C2H2KN5O2 (P21/c): theory against experiment

Volume: calculated: r²SCAN+rVV10 11.91 Å³/atom | expt.: 12.62 Å³/atom (293 K, diffraction)